Benchmark for C6H13NO3 (P-1)

Volume
- calculated, r²SCAN+rVV10: 7.87 Å³/atom
- lab: 8.51 Å³/atom (173 K, diffraction)